DFT results

DFT (PBEsol) gives Al₃As₅BIn (R3m) a formation energy per atom of -0.1 eV atom⁻¹.
PET-MAD-S 1.6 (machine-learned potential) gives HgMg₂S₂Te (Cm) a formation energy per atom of -1.0 eV atom⁻¹.
AM05 predicts that Fe₃Hf₄Pt (Pmmm) (FM) (remark: doubtful: it includes the strain energy of another functional's geometry) has a formation energy per atom of -0.5 eV atom⁻¹.
PET-MAD-S 1.6 (machine-learned potential) predicts that Na₂Se₅ (C2/m) has a formation energy per atom of -0.6 eV atom⁻¹.
hybrid DFT (HSE06) gives AlIn₂MnSr (P4/mmm) (remark: not the ground state; doubtful: it includes the strain energy of another functional's geometry) a formation energy per atom of 0.3 eV atom⁻¹.
LAK predicts that ordered Mg₀.₂₅Zn₀.₇₅Po (P4̄3m) (remark: doubtful: it includes the strain energy of another functional's geometry) has a formation energy per atom of -0.4 eV atom⁻¹.
hybrid DFT (HSE06) predicts that CrRu₈ (I4/mmm) has a formation energy per atom of 0.3 eV atom⁻¹.
DFT (PBEsol) gives Cu₅HgPt₄ (P4/mmm) a formation energy per atom of -0.1 eV atom⁻¹.
DFT (PBEsol) gives AsSSbTe₂ (Imm2) a formation energy per atom of 0.1 eV atom⁻¹.
vdW-DF-cx predicts that Hf2Zr2CN3 (R-3m) has a formation energy per atom of -1.8 eV atom⁻¹.
MS0 predicts that NiAg2CuO4 (P2/m) (remark: doubtful: it includes the strain energy of another functional's geometry) has a formation energy per atom of -0.7 eV atom⁻¹.
Experimentally, SbSc (Fm-3m) has a formation enthalpy of -224 kJ/mol (298 K, direct synthesis calorimetry). vdW-DF-cx gives CsCl-type SbSc a formation energy per atom of -0.7 eV atom⁻¹.
r²SCAN+D3(BJ) predicts that C₆Cl₂F₄ (P2₁/c) has a formation energy per atom of -0.7 eV atom⁻¹.
MACE-MPA-0 (machine-learned potential) predicts that ordered Ti₀.₇₅Hf₀.₂₅S₀.₂₅Se₁.₇₅ (Cm) (remark: doubtful: it includes the strain energy of another functional's geometry) has a formation energy per atom of -1.2 eV atom⁻¹.
DFT (PBEsol) gives HgZn6Te7 (I-4m2) a formation energy per atom of -0.4 eV atom⁻¹.
mBEEF predicts that BaFeO₆Te (P312) has a formation energy per atom of -1.9 eV atom⁻¹.
N12 gives Ba₂PbSrTe₄ (P2/m) a formation energy per atom of -1.3 eV atom⁻¹.
MACE-MPA-0 (machine-learned potential) predicts that As₃GeZn₂ (Cm) has a formation energy per atom of -0.1 eV atom⁻¹.
OFR2 predicts that Ag₃Rh₅ (Pmm2) (remark: doubtful: it includes the strain energy of another functional's geometry) has a formation energy per atom of 0.3 eV atom⁻¹.
vdW-DF-cx predicts that Au5Zn4Sn (P4/mmm) (remark: doubtful: it includes the strain energy of another functional's geometry) has a formation energy per atom of -0.2 eV atom⁻¹.
DFT (LDA) gives Co₂O₆Sb (P3̄1m) (remark: doubtful: it includes the strain energy of another functional's geometry) a formation energy per atom of -1.5 eV atom⁻¹.
DFT (PBEsol) gives ordered Mg₀.₅Cd₀.₅Zn₂P₂ (C2/m) a formation energy per atom of -0.2 eV atom⁻¹.
vdW-DF-cx gives Fe₄GaIr₂Sn (P4̄m2) (remark: doubtful: it includes the strain energy of another functional's geometry) a formation energy per atom of -0.1 eV atom⁻¹.
MACE-MPA-0 (machine-learned potential) predicts that Ag₂Au₉Ni (C2/m) has a formation energy per atom of 0.0 eV atom⁻¹.
DFT (PBEsol) gives CaCuTe₂ (P4/mmm) a formation energy per atom of -0.5 eV atom⁻¹.
WC gives Au₂CuGe₄ (R3̄m) (remark: doubtful: it includes the strain energy of another functional's geometry) a formation energy per atom of 0.1 eV atom⁻¹.
DFT (LDA) predicts that F₂RbTl (Amm2) has a formation energy per atom of -2.3 eV atom⁻¹.
r²SCAN+rVV10 gives HfPt₂Se₈Sn (C2/m) a formation energy per atom of -0.7 eV atom⁻¹.
DFT (r2SCAN) gives As₂CrN₂SnTh₂ (P4̄m2) a formation energy per atom of -1.1 eV atom⁻¹.
DFT (r2SCAN) gives Nb2SbO7F (Cmmm) a formation energy per atom of -2.6 eV atom⁻¹.
SevenNet-l3i5 (machine-learned potential) predicts that Au3Ag4Ni2In3 (P3m1) has a formation energy per atom of 0.1 eV atom⁻¹.
r²SCAN+rVV10 predicts that Co₃IrLi₄Te₈ (R3̄m) has a formation energy per atom of -0.3 eV atom⁻¹.